Calculated properties

* K2Cr2UTe6 (C2/m): HSE06 hybrid DFT calculated band gap 0.84 eV
* RbNaAg2Br4 (I222): r2SCAN+rVV10 mean Bader charge (Rb) 0.84 e, mean Bader charge (Na) 0.87 e, mean Bader charge (Ag) 0.44 e, mean Bader charge (Br) -0.65 e
* Sr5Ga2P6 (Pbam): r2SCAN+rVV10 electron mass (along c) 0.18 m_e, electron mass (along b) 0.84 m_e, electron mass (along a) 1.1 m_e
* SrRhGeSi2 (I4mm): r2SCAN meta-GGA states at the Fermi level 0.35 per eV per atom
* Ba3MgZn3 (Cmcm): r2SCAN meta-GGA resistivity times mean free path along worst axis 41.5 ×10⁻¹⁶ Ω m², spin polarisation of current 13 %
* La2RuPd (P4/mmm): r2SCAN meta-GGA nearest neighbours (La–Ru) 3.07 Å, nearest neighbours (La–Pd) 3.18 Å
* Ta4VFe3 (Pmmm): r2SCAN meta-GGA states at the Fermi level per eV per atom of its element (Ta 5d) 0.64, states at the Fermi level per eV per atom of its element (V 3d) 1.18, states at the Fermi level per eV per atom of its element (Fe 3d) 0.69
* Rh6IrPt (P4/mmm), 193Ir Mössbauer spectrum: r2SCAN meta-GGA isomer shift against Ir metal (Ir) 0.75 mm/s
* Cs3Nb5O14 (P31m): r2SCAN shifted to the HSE06 gap onset of direct absorption at 1 per μm 5.36 eV, calculated onset above band gap 0.17 eV, onset of direct absorption at 10 per μm 5.36 eV, direct absorption at 589 nm 0.00 per μm, efficiency of an ideal solar cell 0.5 μm thick by direct absorption 0.0 %
* C11H18O4 (P21): r2SCAN+rVV10 mean Bader basin volume (C) 8.1 Å³, mean Bader basin volume (H) 6.1 Å³, mean Bader basin volume (O) 15.8 Å³
* corundum-type Ga2O3: r2SCAN meta-GGA gap slope with pressure 47.6 meV/GPa, calculated gap slope with log volume -11.1 eV, calculated least direct gap slope with log volume -11.8 eV, hydrostatic bulk modulus 234 GPa; vs experimental value: bulk modulus 220 GPa (powder, synchrotron X-ray diffraction in a diamond-anvil cell)
* Hf2ZrNi3PdAs4 (Pm): r2SCAN meta-GGA resistivity times mean free path along worst axis 213 ×10⁻¹⁶ Ω m²
* inverse spinel CuGa2O4 (Imma): r2SCAN meta-GGA mean Bader basin volume (Cu) 8.6 Å³, mean Bader basin volume (Ga) 7.9 Å³, mean Bader basin volume (O) 11.8 Å³
* Dy4Te3S4 (C2/m): r2SCAN+rVV10 hole mass (at 27° from c) 0.45 m_e, hole mass (at 27° from the normal to the bc plane) 0.70 m_e, hole mass (along b) 1.9 m_e
* Sr3Th2PuN6 (C2/m): HSE06 hybrid DFT calculated least direct gap 1.43 eV
* EuMnOSe (Cmc21): r2SCAN meta-GGA elastic constant (C11) 108 GPa, elastic constant (C12) 56.4 GPa, elastic constant (C13) 26.6 GPa, elastic constant (C22) 83.9 GPa, elastic constant (C23) 33.4 GPa, elastic constant (C33) 133 GPa
* monoclinic Rb2KInF6: r2SCAN meta-GGA energy above hull 0.0 meV/atom, cohesive energy 4.00 eV/atom, density 3.88 g/cm³
* Zr2Cu3Al (P63/mmc): r2SCAN meta-GGA volume 15.7 Å³ per atom
* SrPtSn2 (P21/m): r2SCAN meta-GGA volume 26.3 Å³ per atom
* Ni2ZnGa (P4/mmm): r2SCAN meta-GGA nearest neighbours (Ni–Ga) 2.46 Å, nearest neighbours (Ni–Zn) 2.50 Å
* ZrTiW (Imma): r2SCAN meta-GGA electrons per atom (filled shells, Zr 4d) 3.1, band centre from the Fermi level (filled shells, Zr 4d) -1.15 eV, electrons per atom (filled shells, Ti 3d) 2.8, band centre from the Fermi level (filled shells, Ti 3d) -1.16 eV, electrons per atom (filled shells, W 5d) 5.2, band centre from the Fermi level (filled shells, W 5d) -1.69 eV
* SrAg4Sn2 (P42/mnm): r2SCAN meta-GGA states at the Fermi level 0.49 per eV per atom
* anti-Ruddlesden–Popper Ca4As2O (I4/mmm): r2SCAN meta-GGA electrons per atom (filled shells, As 4s) 1.8, band centre from the valence band top (filled shells, As 4s) -9.38 eV, electrons per atom (filled shells, As 4p) 5.0, band centre from the valence band top (filled shells, As 4p) -1.28 eV, electrons per atom (filled shells, O 2p) 5.4, band centre from the valence band top (filled shells, O 2p) -3.74 eV
* Ti8CN2 (C2/m): r2SCAN meta-GGA states at the Fermi level 0.40 per eV per atom